Calculated properties

Q: What does r2SCAN give for beta-AgI?
A: The calculated least direct gap is 1.86 eV.
When it is measured, the band gap is 2.8 eV.

Task: estimate the r2SCAN result for a (101) slab of TiZnSb2 (space group I-42d).
Answer: adsorption energy of whole H2 in r2SCAN -0.25 eV

Q: What does HSE06 give for RbSnBr3 (space group Pnma)?
A: The calculated least direct gap is 1.66 eV, the calculated band gap with spin-orbit coupling is 1.42 eV, the density is 3.90 g/cm³ and the energy above competing phases is 3 meV/atom.

Task: estimate the HSE06 result for Lu2Ti6O15 (space group Cmmm).
Answer: formation energy -3.15 eV per atom

Q: What does r2SCAN give for Ba3PO2N2H (space group P21/c)?
A: The formation energy is -1.83 eV per atom.

Q: What does r2SCAN give for Mg4Ir7Ge6 (space group Im-3m)?
A: The volume is 15.6 Å³ per atom.

Task: estimate the r2SCAN+rVV10 result for the (101) surface of Ba10Au3I17 (space group P21/m) (remark: perhaps lowered by a distortion).
Answer: surface energy 0.35 J/m²

Task: estimate the r2SCAN+rVV10 result for Tl2CuVSe4 (space group C2/c).
Answer: formation energy -0.60 eV per atom

Task: estimate the r2SCAN+U+rVV10 result for MnO(SeO4) (space group C2/c).
Answer: volume 11.8 Å³ per atom

Task: estimate the rev-vdW-DF2 result for BSe (space group R3m).
Answer: density 4.57 g/cm³ and energy above competing phases 30 meV/atom

Q: What does r2SCAN give for the (20-23) surface of Al4W3N8 (space group P63/mmc)?
A: The surface energy is 2.25 J/m².

Q: What does HSE06, on the structure from r2SCAN+U, of the electrons alone, at long wavelengths give for Cr2Ti2O7 (space group P-1)?
A: The refractive index is 2.306 and the birefringence is 0.131.